β-AuSe (C2/m), +1.5% uniaxial strain along [001], other dimensions held / HSE06+D3(BJ) / energy relative to the unstrained cell: 0.885 meV/atom / uniaxial stress, positive in tension: 0.898 GPa
Na2CdSnS3Se (Cm) / r2SCAN meta-GGA / formation energy: -0.92 eV per atom
ordered Zn0.2Cd0.8S0.2Se0.8 (Imm2), +4.5% shear, axes [100] and [010] / MACE-MPA-0 (machine-learned potential) (remark: without LO-TO splitting) / highest zone-center phonon: 256 cm⁻¹
AgNCO (Cmcm), biaxially strained by +1% in the (100) plane / rVV10 (remark: without LO-TO splitting) / highest zone-center phonon: 2091 cm⁻¹
aluminum monotelluride (R3m) / DFT-LDA / calculated smallest direct gap: 1.482 eV
hexagonal-diamond germanium / r2SCAN meta-GGA / volume: 22.8 Å³ per atom; vs observed: Ge (Fd-3m): volume 22.64 Å³/atom (298 K, diffraction)
Ni2AuIn (P4/mmm) / r2SCAN meta-GGA (remark: doubtful) / phonon-limited resistivity at 300 K: 11.8 μΩ cm
Sn2Sb2Te5 (P-3m1) / r²SCAN+rVV10 / volume: 32.4 Å³ per atom